Computed values

1. Sc2YN3 (Immm): DFT (PBEsol) ρ 4.987 g/cc, mean nearest-neighbour distance 2.257 Å, lattice constant a 3.250 Å, b-axis lattice constant 4.629 Å, unit-cell edge length c 9.775 Å, mean distance between the yttrium site and the 6 closest atoms 2.348 Å
2. silver bismuthate (AgBiO3) (#12): PET-OMAD-S (machine-learned potential) lowest zone-center optical phonon frequency (negative if imaginary) 60.13 cm^-1
3. In4Bi3Sb (I4mm): r2SCAN meta-GGA (remark: doubtful: it relaxed to a cell whose proportions differ from the given one's by over 8%) density of states within about 0.4 eV of the Fermi energy 0.323 states/eV per atom, Γ-point frequency of the computational cell's topmost phonon branch 146.6 cm^-1, ΔH_mix relative to InBi (P4/nmm) and InSb (P4/nmm) 1.067 meV per atom
4. Sn2PtS3Se3 (#8): rVV10 compression modulus 40 GPa
5. TiCoAl5 (#123): DFT (PBEsol) density of states within about 0.2 eV of the Fermi energy 0.397 states/eV per atom, arithmetic mean of the Voigt and Reuss shear moduli 79.77 GPa, aggregate Young's modulus Y (VRH) 196.1 GPa, elastic tensor component C11 240.5 GPa, elastic tensor component C12 50.51 GPa, elastic tensor component C13 66.03 GPa
6. fluorite-type iron disilicide: DFT-LDA atomic volume 12 Å^3/atom [experiment: FeSi2 (P4/mmm): volume = 12.88 Å³/atom (diffraction)]
7. FrRb2TaO4 (I-42m), on the lattice of FrK2TaO4: HISS lowest zone-center optical phonon frequency (negative if imaginary) -44.39 cm^-1
8. CaYTiPt2 (#119): DFT (PBEsol) product of resistivity and electron mean free path in the ab plane 18.37 10⁻¹⁶ Ω m², ρλ product along [001] 20.00 10⁻¹⁶ Ω m², ν_VRH 0.389, longitudinal wave speed cL in a polycrystal 3.925 km/s, polycrystalline shear wave velocity 1.673 km/s, Debye temperature derived from elastic moduli 199.6 K
9. MnIn (Pm-3m): DFT (PBEsol) (remark: not the ground state) magnetic moment 1.6 Bohr magnetons per atom
10. NbRhCo4 (#216): SOGGA magnetic moment 0.9 Bohr magnetons per atom
11. AuCuIn2Te4 (I-42m): r2SCAN meta-GGA enthalpy of formation -0.3 eV per atom
12. LiSrSb (P4/nmm): PET-MAD-S 1.6 (machine-learned potential) enthalpy of formation -1.1 eV per atom
13. TiHfO4 (I41/a), on the lattice of TiGeO4: r²SCAN+rVV10+SOC calculated direct band gap 4.152 eV
14. Cd2ScPd2 (C2/m): r²SCAN+SOC atomic volume 18 Å^3/atom
15. Ta2CuRuNi2Ga2 (#21): HISS lowest zone-center optical phonon frequency (negative if imaginary) 51.92 cm^-1
16. PtCuAl2 (I-4m2): EAM (force field) atomic volume 14 Å^3/atom
17. SrRhSn (#129): MACE-MPA-0 (machine-learned potential) lowest zone-center optical phonon frequency (negative if imaginary) 69.52 cm^-1
18. Cd2ZrN2 (#164): DFT (PBEsol) lowest zone-center optical phonon frequency (negative if imaginary) 55.87 cm^-1
19. ordered Ba0.25Sr0.75NiSi (#107), P = 3 GPa: HSEsol+SOC atomic volume 20 Å^3/atom
20. Zn2Pb3Te5 (I-4m2): MGGAC directionally averaged hole effective mass (harmonic mean) 0.505 mₑ
21. BeZnB (F-43m): AM05 atomic volume 10 Å^3/atom
22. AlGa3P2AsSb (Pmm2): PET-MAD-S 1.6+D3(BJ) (machine-learned potential) atomic volume 23 Å^3/atom
23. ordered In0.5Al0.5P0.25Sb0.5As0.25 (#25): HSE06 hybrid DFT ρ 4.708 g/cc, mean nearest-neighbour distance 2.546 Å, lattice constant a 4.312 Å, b-axis lattice constant 8.519 Å, unit-cell edge length c 6.077 Å, average distance d_avg from As to the 4 nearest atoms 2.594 Å
24. TaRhNiCu (#119): DFT (PBEsol) compression modulus 242 GPa
25. AlB2-type titanium diboride (#191), +1.2% isotropic strain within the (10-10) plane: r2SCAN meta-GGA (remark: without LO-TO splitting) highest optical phonon frequency at Γ 893 cm^-1
26. L21 VNi2Al: OFR2 density of states within about 0.2 eV of the Fermi energy 0.877 states/eV per atom, Fermi velocity averaged over the Fermi surface 2.390 10⁵ m/s
27. ordered Sn0.1Ge0.9 (#44): r2SCAN meta-GGA calculated E_gap 0.0 eV [experiment: Sn0.1Ge0.9 (alloy, Fd-3m): smallest direct gap = 0.53 eV (film, 59 nm, 82 K, photovoltage spectroscopy)]
28. ordered Cs0.5Rb0.5LiSe (#99): PET-OMat-S (machine-learned potential) lowest zone-center optical phonon frequency (negative if imaginary) 59.18 cm^-1
29. CaGa3 (Pm-3m): HSE06 hybrid DFT density of states within about 0.2 eV of the Fermi energy 0.393 states/eV per atom, Fermi velocity averaged over the Fermi surface 9.363 10⁵ m/s, arithmetic mean of the Voigt and Reuss shear moduli 34.09 GPa, aggregate Young's modulus Y (VRH) 82.07 GPa, elastic tensor component C11 84.74 GPa, elastic tensor component C12 26.85 GPa
30. ordered RbMg0.5Zn0.5F3 (#225): DFT (PBEsol) atomic volume 14 Å^3/atom
31. magnesium selenate (MgSeO4) (#82): DFT (PBEsol) compression modulus 12 GPa
32. zinc-blende mercury telluride, -1.5% isotropic strain within the (001) plane: MACE-MPA-0 (machine-learned potential) (remark: without LO-TO splitting) highest optical phonon frequency at Γ 100 cm^-1 [experiment: HgTe (zinc blende, F-43m): highest zone-centre phonon = 116 cm⁻¹ (film, 1.5 K, resonant Raman scattering)]